r2SCAN+rVV10 predicts that Cs2PdI2Br4 (I4/mmm) has a V/N of 35.0 Å³/atom. Experimentally, Cs2PdI2Br4 (I4/mmm) has a volume of 36.38 Å³/atom (diffraction).